crystal & space group & case & theory & result & experiment \\
\hline
TlV$_{2}$CrF$_{11}$ & C2/m, monoclinic & - & PBE+U & lattice parameter a 8.899 Å; lattice parameter b 6.881 Å; cell parameter along the c axis 7.460 Å; β angle of the conventional unit cell 113.3 degrees & - \\
CdSiN$_{2}$ & P3m1, trigonal & under 10 GPa pressure & HSE06+D3(BJ) & calculated smallest direct gap 0.688 eV & - \\
Ru$_{5}$NiGe$_{3}$Si$_{3}$ & Imm2, orthorhombic & under uniaxial strain of +2.4% in the [010] direction & r²SCAN & cell volume per atom 13.0 Å³ per atom & - \\
Tl2Y2S3O & Pm & +2% biaxial strain in the (001) plane & PET-MAD-S 1.6 (machine-learned potential) & cell volume per atom 25.3 Å³ per atom & - \\
monoclinic ZrO$_{2}$ & P2$_{1}$/c, monoclinic & - & PBE & density 5.721 g/cc; mean NN distance 2.088 Å; lattice parameter a 5.176 Å; lattice parameter b 5.228 Å; cell parameter along the c axis 5.364 Å; β angle of the conventional unit cell 99.68 degrees & density = 5.65 g/cm³ (monoclinic), a = 5.151, b = 5.212, c = 5.317 Å (high-resolution neutron powder diffraction, on the paper's own axes) \\
Mg4HfSnSi2N8 & P1 & - & PET-OMAD-S (machine-learned potential) & lowest q = 0 optical phonon frequency ν$_{opt}$ (minus sign if imaginary) 140.7 1/cm & - \\
Rb2Au2Hf2PN3 & Fmm2 & - & vdW-DF-cx & heat of formation -0.64 eV per atom & - \\
Zr$_{2}$TiC & P6$_{3}$/mmc, hexagonal & - & PBEsol & density 5.957 g/cc; mean NN distance 2.476 Å; lattice parameter a 3.219 Å; cell parameter along the c axis 15.06 Å; average Ti-site bond length (12 nearest neighbors) 3.146 Å & - \\
TaWS$_{4}$ & P$\bar{6}$m2, hexagonal & under biaxial strain of -1.5% in the (0001) plane & rev-vdW-DF2 & calculated band gap 0.00 eV & - \\
Bi$_{2}$O$_{2}$S & I4/mmm, tetragonal & - & PW91 & C11 150.5 GPa; C12 66.91 GPa; C13 38.44 GPa; C33 130.4 GPa; C44 -4.18 GPa & - \\
TaPtSe$_{4}$ & C2/m, monoclinic & under 4 GPa pressure & PBE+D3(BJ) & lattice parameter a 12.60 Å; lattice parameter b 3.563 Å; cell parameter along the c axis 6.121 Å; density 9.547 g/cc; mean NN distance 2.543 Å; smallest first-neighbour distance of tantalum 2.559 Å & - \\
trigonal Se & P3$_{2}$21, trigonal & - & r²SCAN & cell volume per atom 29.1 Å³ per atom & volume = 27.26 Å³/atom (diffraction) \\